Na2Bi5AuO11 (P4/mbm): theory against experiment

Volume. Calculations give 15.37 Å³/atom with r2SCAN. In the lab it is 15.12 Å³/atom (diffraction).